crystal  space group  system  measured  theory  remark  result
alpha-quartz SiO<sub>2</sub>  -  Hf<sub>Si</sub>-C<sub>Si</sub>  -  hybrid DFT (HSE06)  C_Si–Hf_Si can rearrange into a lower defect  metastable transition level above valence band (0/-1) 6.93 eV; metastable transition level below conduction band (0/-1) 0.86 eV
Bi<sub>3</sub>(TeO<sub>6</sub>)(BO<sub>3</sub>)  P6<sub>3</sub>, hexagonal  (10-10) facet, outermost layer 2 O, subsurface O  -  DFT (r2SCAN)  -  outer atoms move out from slab middle (O) -0.06 Å
Bi<sub>12</sub>NiO<sub>20</sub>  I23, cubic  (110) facet, outermost layer half a layer of Bi, subsurface 3 O  -  DFT (r2SCAN)  -  tensile surface stress averaged over directions -0.2 N/m
RbNa<sub>2</sub>NiO<sub>2</sub>  I4/mmm, tetragonal  (100) facet, outermost layer RbNa<sub>2</sub>NiO<sub>2</sub>, subsurface RbNa<sub>2</sub>NiO<sub>2</sub>  -  DFT (r2SCAN)  -  outer atoms move out from slab middle (Na) -0.09 Å; outer atoms move out from slab middle (O) -0.06 Å; outer atoms move out from slab middle (Rb) 0.22 Å; outer atoms move out from slab middle (Ni) -0.01 Å
TeO<sub>2</sub>  C2/c, monoclinic  (110) facet, outermost layer O, subsurface Te  -  r2SCAN+rVV10  -  calculated gap at face 3.02 eV
CdSnP<sub>2</sub> chalcopyrite  -  Sb<sub>Sn</sub> center, at the chemical potential limit most favorable to the defect  -  r2SCAN+rVV10 with HSE06 band edges  -  formation energy with Fermi level at valence band top (charge +1) 0.27 eV; formation energy with Fermi level at valence band top (charge 0) 1.46 eV; formation energy with Fermi level at valence band top (charge -1) 2.94 eV
Sc5Sn3Si  P63/mcm  (10-11) surface, ending in half a plane of Sc2Si over Sn  -  DFT (r2SCAN)  -  tensile surface stress averaged over directions 0.9 N/m
Zr<sub>6</sub>CN  P-31c, trigonal  (2-1-12) facet, outermost layer half a layer of C, subsurface 2 Zr  -  DFT (r2SCAN)  -  work function 3.7 eV
cubic perovskite LaAlO<sub>3</sub>  -  neutral V<sub>O</sub> center, O-rich growth conditions  -  DFT (r2SCAN)  -  formation energy 6.7 eV
NiRhP  P4/nmm, tetragonal  (001) facet, outermost layer Rh, subsurface P  -  DFT (r2SCAN)  -  outer atoms move out from slab middle (Rh) -0.14 Å
NbNiGe  Pnma, orthorhombic  -  -  DFT (r2SCAN)  -  nearest neighbours (Ni–Ge) 2.33 Å; nearest neighbours (Nb–Ge) 2.68 Å
Ba<sub>3</sub>InRu<sub>2</sub>O<sub>9</sub>  P6<sub>3</sub>/mmc, hexagonal  -  volume 14.11 Å³/atom (diffraction)  DFT (r2SCAN)  -  volume 14 Å³/atom